Computed values

r2SCAN+rVV10 run on CsPd4Ga3 (P4/mmm) finished: V/N = 21.5 Å3/atom
r2SCAN meta-GGA run on Au2Ti5N4 (R-3m) finished: ρ = 8.94 g/cc, formation energy with respect to competing phases = 34 meV atom⁻¹, cohesive energy of the solid = 6.01 eV/atom, electronic DOS g(EF) = 0.62 per eV per atom
r2SCAN+rVV10 run on TlInP2 (I-42d) finished: E_f = -0.09 eV/atom
r2SCAN+rVV10 run on Ag2HgSiSe3S (Cm) finished: V/N = 24.2 Å3/atom
r2SCAN meta-GGA run on Ge13Si4 (P3m1), no spin finished: E_f = 0.22 eV/atom
r2SCAN+rVV10 run on WMoSe2S2 (P3m1) finished: net magnetization = 0.00 μB/atom
r2SCAN+rVV10 run on rhombohedral Bi2Te3 (R-3m) finished: ρ = 7.59 g/cc, formation energy with respect to competing phases = -64 meV atom⁻¹, cohesive energy of the solid = 2.79 eV/atom [observed: density = 7.862 g/cm³ (tellurobismuthite, Bi2Te2S type, 298 K, X-ray diffraction), cohesive energy = 2.34 eV per atom (heats of formation)]
HSE06 hybrid DFT run on Na23AuSi12O36 (P1) finished: net magnetization = 0.00 μB/atom
DFT (PBEsol) run on Ta3AuC2As (P21/m) finished: E_f = -0.51 eV/atom
r2SCAN meta-GGA run on Zn2Hf5N4 (P63/mmc) finished: E_f = -1.42 eV/atom
r2SCAN+rVV10 run on SiAs2Se4 (P42/m) finished: ρ = 4.02 g/cc, formation energy with respect to competing phases = 20 meV atom⁻¹, cohesive energy of the solid = 3.37 eV/atom
r2SCAN+rVV10 run on CuInZrSe3 (Cmcm) finished: bulk modulus B0 = 42 GPa
r2SCAN meta-GGA run on Ba4Eu4Zn3PtO15 (P63mc) finished: V/N = 14.7 Å3/atom [observed: volume = 14.76 Å³/atom (diffraction)]
r2SCAN meta-GGA run on Mn3Al4Si3 (Im-3m) finished: largest atomic magnetic moment = 2.05 Bohr magnetons, spontaneous magnetization = 0.48 T, Fermi-level spin polarization magnitude = 5 %, FM stabilisation energy against the most favourable competing order = 6 meV per magnetic atom
r2SCAN meta-GGA run on CaNi4B (10-11) (P6/mmm), spin-unpolarized finished: surface energy per unit area = 1.89 J/m^2
G0W0 from r2SCAN (with r2SCAN's spin-orbit coupling added) run on K7LiPb8O12 (R3) finished: calculated lowest direct G₀W₀ quasiparticle gap including SOC = 2.82 eV, calculated Eg,dir − Eg (G0W0+SOC) = 0.02 eV